First-principles data

Experimentally, Sn (I41/amd) has a volume of 27.05 Å³/atom (diffraction). Calculations on elemental tin (space group C2/m) with r2SCAN yield a volume per atom of 34.6 Å³/atom.
In the lab, LaCrO3 (perovskite, Pnma) shows a density of 6.74 g/cm³. Calculations on cubic lanthanum orthochromite with r2SCAN+U yield a D_calc of 6.82 g/cc and an energy relative to competing phases of 38 meV per atom.
Calculations on FeEuO₂ (space group P4/mmm) with r2SCAN yield a volume per atom of 12.9 Å³/atom.
With PBE+U, we obtain for CoCu₂O₃ (space group Pmmn) a ΔH_f of -0.90 eV/atom.
With PBE, we obtain for FeW₅B₄ (space group P4/m) a D_calc of 15.22 g/cc, an energy relative to competing phases of 43 meV per atom, an E_coh per atom of 7.52 eV/atom and a DOS at the Fermi level of 0.47 per eV per atom.
Calculations on Cs2PdI2Cl4 (space group I4/mmm) with PBE yield a D_calc of 4.02 g/cc, an energy relative to competing phases of 6 meV per atom and an E_coh per atom of 2.63 eV/atom.
With r2SCAN, we obtain for LiKSe (space group P4/nmm) a D_calc of 2.84 g/cc, an energy relative to competing phases of -48 meV per atom and an E_coh per atom of 3.06 eV/atom.
With r2SCAN, we obtain for Ni₅Sc₂Y₃Sb₅ (space group Imm2) a D_calc of 6.91 g/cc, an energy relative to competing phases of 11 meV per atom and an E_coh per atom of 4.74 eV/atom.
With r2SCAN, we obtain for CrMn₃AgSe₅ (space group P3m1) a magnetic moment of 0.00 Bohr magnetons per atom.
Calculations on CrGaCl₃ (space group Cc) with r2SCAN+U yield a D_calc of 3.13 g/cc.
Calculations on SnPbSr₂S₄ (space group P2/m) with r2SCAN+rVV10 yield a D_calc of 4.93 g/cc, an energy relative to competing phases of 64 meV per atom and an E_coh per atom of 4.33 eV/atom.
Calculations on zircon-type europium(III) vanadate with the Hubbard-I limit (on PBEsol, with multiplets scaled to measurement) yield a valence of the f ion in the Hubbard-I limit of 3 and a Hubbard-I excitation energy for fⁿ → fⁿ⁺¹ + valence-band hole of 3.6 eV.
Experimentally, GdOF (R-3m) has a formation enthalpy of -1201 kJ/mol, or -4.148 eV/atom (powder, 298 K, oxide melt drop solution calorimetry). Calculations on gadolinium oxide fluoride (space group Pnma) with PBE yield a ΔH_f of -3.74 eV/atom.
With r2SCAN+rVV10, we obtain for Al₃AgS₅ (space group P2₁) a D_calc of 3.06 g/cc, an energy relative to competing phases of 46 meV per atom and an E_coh per atom of 4.36 eV/atom.
As measured, LiMnO2 (Pmmn) has a density of 4.2 g/cm³ (orthorhombic). With HSE06, we obtain for o-lithium manganese dioxide a calculated direct band gap of 3.56 eV and a D_calc of 4.25 g/cc.
Calculations on La3BN4 (space group R-3c) with DD-r2SCANH with spin-orbit coupling yield an E_g^dir − E_g (DD-r2SCANH) of 0.00 eV.
With r2SCAN, we obtain for CrInCdS₄ (space group Imma) a ΔH_f of -0.89 eV/atom.
With r2SCAN+U, we obtain for MnLi₃F₆ (space group C2/m) a ΔH_f of -2.98 eV/atom.
With HSE06, we obtain for LuB₂O₄F (space group Amm2) a calculated electronic band gap of 6.63 eV.
As measured, PbSeO3 (monoclinic, P21/m) has a formation enthalpy of -537.6 kJ/mol (298 K). Calculations on lead(II) selenite (space group P2₁/c) with PBE yield a ΔH_f of -1.03 eV/atom.
With PBE, we obtain for HoS₂ (space group P2₁/c) a G-modulus of 47 GPa and a Young modulus of 118 GPa.
With r2SCAN, we obtain for PbCuAsO₅H (space group Pnma) a volume per atom of 12.0 Å³/atom.
With r2SCAN+D4, we obtain for SbBr₄Cl (space group P1̄) a volume per atom of 35.0 Å³/atom.
Calculations on Cr₅S₇Cl (space group R3m) with PBE yield a D_calc of 3.73 g/cc, an energy relative to competing phases of 76 meV per atom and an E_coh per atom of 4.04 eV/atom.
With r2SCAN+U fit to orders, mean field, we obtain for VO2 (space group Pca21) a MFA Curie temperature from a fit to different magnetic orderings of 323 K.
With r2SCAN, we obtain for Cu₂BiSr₄TlO₁₀ (space group I4/mmm) a D_calc of 7.03 g/cc, an energy relative to competing phases of 39 meV per atom, an E_coh per atom of 4.52 eV/atom and a DOS at the Fermi level of 0.12 per eV per atom.
Calculations on KSrCoF6 (space group P-1) with r2SCAN+U yield a maximum local magnetic moment of 3.12 μ_B, a magnetization of 0.00 T and an energy advantage of parallel spin alignment over the best alternative arrangement of -1 meV per magnetic atom.
Calculations on NiFeO₃H (space group R3m) with r2SCAN+rVV10 yield a maximum local magnetic moment of 3.70 μ_B, a magnetization of 0.00 T and an energy advantage of parallel spin alignment over the best alternative arrangement of -127 meV per magnetic atom.
Calculations on Cr₂CsF₆ (space group P1̄) with r2SCAN+U yield a ΔH_f of -3.00 eV/atom.
Calculations on TiP2S6 (space group R3) with r2SCAN+rVV10 yield a D_calc of 2.53 g/cc, an energy relative to competing phases of -31 meV per atom and an E_coh per atom of 4.07 eV/atom.
Calculations on AlCoRbAs₂ (space group P4₂/mmc) with r2SCAN+rVV10 yield a ΔH_f of -0.48 eV/atom.
Calculations on AlCoLi₃ (space group P4mm) with PBE yield a D_calc of 2.23 g/cc, an energy relative to competing phases of 53 meV per atom, an E_coh per atom of 2.84 eV/atom and a DOS at the Fermi level of 0.49 per eV per atom.